First-principles data

Q: What does DFT-PBE give for a phosphorus-on-selenium substitution (P(Se)) in GeSe₂ (I4̄2d) (1 in every 16 substituted)?
A: The computed widest gap in the density of states around EF is 1.020 eV and the computed E_gap (HOMO-LUMO) is 0.432 eV.
In the lab, undoped GeSe2 (amorphous) shows an optical gap of 2.2 eV (optical absorption).

Task: estimate the DFT-HSE06 result for a freestanding sheet of In₅GaSe₆.
Answer: computed widest gap in the density of states around EF 2.282 eV and computed E_gap (HOMO-LUMO) 2.282 eV

Task: estimate the DFT-PBE result for a neutral lanthanum-on-aluminum antisite (La(Al)) in LaAlO₃ (I4/mcm) (periodic cell with 40 atoms).
Answer: computed widest gap in the density of states around EF 3.375 eV and computed E_gap (HOMO-LUMO) 3.375 eV
Experimentally, undoped LaAlO3 (perovskite) has a band gap of 5.6 eV (d-state bandgap).

Q: What does DFT (LDA) give for a tellurium-on-chlorine substitution (Te(Cl)) in ordered RbCl₀.₅I₀.₅ (P4/mmm) (1 in every 8 substituted)?
A: The computed widest gap in the density of states around EF is 2.534 eV and the computed E_gap (HOMO-LUMO) is 0.433 eV.

Task: estimate the GFN1-xTB (tight binding) result for Ga substituting for Si (site 4 of 6) in SnSi6C7 (R3m) (16.7% Ga).
Answer: computed widest gap in the density of states around EF 1.230 eV and computed E_gap (HOMO-LUMO) 0.000 eV

Task: estimate the revTPSS result for trirutile MgSb₂O₆.
Answer: computed widest gap in the density of states around EF 1.374 eV and computed E_gap (HOMO-LUMO) 1.374 eV
In experiments on MgSb2O6 (P42/mnm), the optical gap is 4.3 eV (powder, optical).

Task: estimate the HSE06@PBE result for a neutral molybdenum-on-tungsten antisite (Mo(W)) (site 1 of 3) in W₃MoS₆Se₂ (P3m1) (periodic cell with 36 atoms).
Answer: computed widest gap in the density of states around EF 1.252 eV and computed E_gap (HOMO-LUMO) 1.252 eV

Task: estimate the HSE06@PBE result for a bismuth-on-zirconium substitution (Bi(Zr)) in t-ZrO₂ (1 in every 8 substituted).
Answer: computed widest gap in the density of states around EF 3.929 eV, computed E_gap (HOMO-LUMO) 0.912 eV, net magnetic moment of the simulation cell (spin only) 1 μ_B and highest spin magnetic moment among all atomic sites 0.160 μ_B
In the lab, undoped ZrO2 (tetragonal, P42/nmc) shows a band gap of 5.8 eV.

Task: estimate the HSEsol result for K₂NaGaAs₂ (C2/c).
Answer: computed widest gap in the density of states around EF 1.552 eV and computed E_gap (HOMO-LUMO) 1.552 eV

Q: What does RPBE+D3 give for neutral interstitial silver (Agᵢ) in Li₅AgCl₆ (C2/m) (periodic cell with 24 atoms)?
A: The computed widest gap in the density of states around EF is 3.032 eV and the computed E_gap (HOMO-LUMO) is 0.000 eV.

Q: What does r2SCANh give for Li₂O (R3̄m) ((111) biaxial strain, ε∥ = +2%)?
A: The computed widest gap in the density of states around EF is 6.474 eV and the computed E_gap (HOMO-LUMO) is 6.474 eV.
Experimentally, unstrained Li2O (Fm-3m) has a band gap of 8.0 eV.

Task: estimate the SCAN result for a neutral tin-on-platinum antisite (Sn(Pt)) in Sn₂PtS₆ (P3̄m1) (periodic cell with 36 atoms).
Answer: computed widest gap in the density of states around EF 0.894 eV and computed E_gap (HOMO-LUMO) 0.894 eV

Q: What does HSE06+D3(BJ) give for the neutral potassium vacancy (V(K)) in KBBF (KBe₂BO₃F₂) (R32) (periodic cell with 36 atoms)?
A: The computed widest gap in the density of states around EF is 7.859 eV, the computed E_gap (HOMO-LUMO) is 0.000 eV, the net magnetic moment of the simulation cell (spin only) is 1 μ_B and the highest spin magnetic moment among all atomic sites is 0.168 μ_B.
Measurements on undoped KBe2BO3F2 (R32) find an optical gap of 9.7 eV (7 K, lowest).

Task: estimate the DFT (LDA) result for Be₂ZnCd₃Te₆ (P1).
Answer: computed widest gap in the density of states around EF 1.254 eV and computed E_gap (HOMO-LUMO) 1.254 eV

Task: estimate the PBE+D3 result for an antimony-on-selenium substitution (Sb(Se)) in ordered AlSe₀.₅S₀.₅ (P6̄m2) (1 in every 8 substituted).
Answer: computed widest gap in the density of states around EF 0.354 eV and computed E_gap (HOMO-LUMO) 0.000 eV

Task: estimate the PBE+D3(BJ) result for Mo4S6SeTe (Pm).
Answer: computed widest gap in the density of states around EF 0.516 eV and computed E_gap (HOMO-LUMO) 0.516 eV

Task: estimate the PBE0 result for Li₂H₂SeO₅ (P2₁).
Answer: computed widest gap in the density of states around EF 7.043 eV and computed E_gap (HOMO-LUMO) 7.043 eV

Task: estimate the HSE06@PBE result for Ba₂HfZrO₆ (P4/mmm).
Answer: computed widest gap in the density of states around EF 5.125 eV and computed E_gap (HOMO-LUMO) 5.125 eV

Task: estimate the HSEsol result for a neutral N vacancy (site 1 of 4) in AlBN2 (R3m) (32-atom cell).
Answer: computed widest gap in the density of states around EF 2.190 eV, computed E_gap (HOMO-LUMO) 0.259 eV, net magnetic moment of the simulation cell (spin only) 0.997 μ_B and highest spin magnetic moment among all atomic sites 0.112 μ_B

Task: estimate the DFT-r2SCAN result for Cs₄TiGeCl₁₂ (R3̄m).
Answer: computed widest gap in the density of states around EF 2.577 eV and computed E_gap (HOMO-LUMO) 2.577 eV

Task: estimate the DFT (LDA) result for a zirconium-on-vanadium substitution (Zr(V)) in tetragonal LaVO₄ (I4₁/amd) (1 in every 6 substituted).
Answer: computed widest gap in the density of states around EF 2.867 eV and computed E_gap (HOMO-LUMO) 0.000 eV
In experiments on undoped LaVO4 (monoclinic monazite, P21/c), the band gap is 3.5 eV (powder).

Q: What does HSE06@PBE give for a neutral germanium-on-hafnium antisite (Ge(Hf)) in HfGeO₄ (I4₁/a) (periodic cell with 24 atoms)?
A: The computed widest gap in the density of states around EF is 3.454 eV and the computed E_gap (HOMO-LUMO) is 3.454 eV.

Q: What does revPBE give for an yttrium-on-hafnium substitution (Y(Hf)) in t-HfO₂ (1 in every 8 substituted)?
A: The computed widest gap in the density of states around EF is 4.767 eV and the computed E_gap (HOMO-LUMO) is 0.000 eV.
In the lab, undoped HfO2 (P21/c) shows a band gap of 5.9 eV.

Task: estimate the mBJ result for the neutral oxygen vacancy (V(O)) (next to 2 Hf and 1 Ti) in Hf₂ZrTiO₈ (Pm) (periodic cell with 24 atoms).
Answer: computed widest gap in the density of states around EF 3.023 eV and computed E_gap (HOMO-LUMO) 1.041 eV